Within HSE06, Ba3Al2Te6 (barium aluminum telluride) (No. 167) is found to have a magnetic moment of 0.00 μB/atom.
KGaHf2O6 (Cmcm) was studied in r2SCAN+rVV10, where its magnetic moment equals 0.00 μB/atom.
OsSiAsP (Pnma) was studied in r2SCAN, where its magnetic moment equals 0.00 μB/atom.
MgAlSbTe (Pc) was studied in r2SCAN+rVV10, where its magnetic moment equals 0.00 μB/atom.
MgV2Si21O48 (C2) was studied in r2SCAN+rVV10, where its magnetic moment equals 0.00 μB/atom.
Cs2Na2SnSi11As10P2 (Pm) was studied in r2SCANh, where its magnetic moment equals 0.00 μB/atom.
CaFe4Si2 (calcium iron silicide) (No. 136) was studied in r2SCAN, where its magnetic moment equals 1.38 μB/atom.
BaMnO7P2 (No. 2) was studied in r2SCAN+U, where its magnetic moment equals 0.00 μB/atom.
Within r2SCAN, intermetallic Co3Ni2Pd (No. 12) is found to have a magnetic moment of 1.23 μB/atom.
Experiment gives MnCoNiGe (alloy, Fm-3m) a saturation moment per atom of 1.025 μB (5 K, magnetisation isotherm to 50 kOe). MnCoNiGe (manganese cobalt nickel germanide) (No. 129) was studied in r2SCAN, where its magnetic moment equals 1.30 μB/atom.
Within r2SCAN, delafossite AgLuO2 is found to have a magnetic moment of 0.00 μB/atom.
La3NiAlO7 (lanthanum nickel aluminum oxide) (No. 173) was studied in r2SCAN+U (remark: the magnetic order is undecided), where its magnetic moment equals 0.17 μB/atom.
Within r2SCAN, HoPaO4 (holmium protactinium oxide) (No. 131) (remark: 4f moments left out) is found to have a magnetic moment of 0.00 μB/atom.
AuInTe2 (R-3m) was studied in r2SCAN, where its magnetic moment equals 0.00 μB/atom.
Within r2SCAN+rVV10, Na3Pr2YO6 (sodium praseodymium yttrium oxide) (No. 70) (remark: 4f moments left out) is found to have a magnetic moment of 0.00 μB/atom.
Within r2SCAN, intermetallic Mg2AgIn (No. 123) is found to have a magnetic moment of 0.00 μB/atom.
NaLa4AgO8 (sodium lanthanum silver oxide) (No. 53) was studied in r2SCAN, where its magnetic moment equals 0.00 μB/atom.
Within r2SCAN, Sc3HfC2 (scandium hafnium carbide) (No. 164) (remark: the magnetic order is undecided) is found to have a magnetic moment of 0.17 μB/atom.
Mn11Pt29 (R-3m) was studied in r2SCAN, where its magnetic moment equals 0.82 μB/atom.
Within r2SCAN, AsBa8Bi3Se2 (No. 5) is found to have a magnetic moment of 0.00 μB/atom.
RuNb8O9 (Pmmm) was studied in r2SCAN (remark: the magnetic order is undecided), where its magnetic moment equals 0.01 μB/atom.
Within r2SCAN, intermetallic Fe4ZnGa (No. 12) is found to have a magnetic moment of 1.60 μB/atom.
Within r2SCAN+rVV10, YAgTe2 (yttrium silver telluride) (No. 156) is found to have a magnetic moment of 0.00 μB/atom.
Within r2SCAN, intermetallic Sm3IrIn5 (No. 150) (remark: 4f moments left out) is found to have a magnetic moment of 0.00 μB/atom.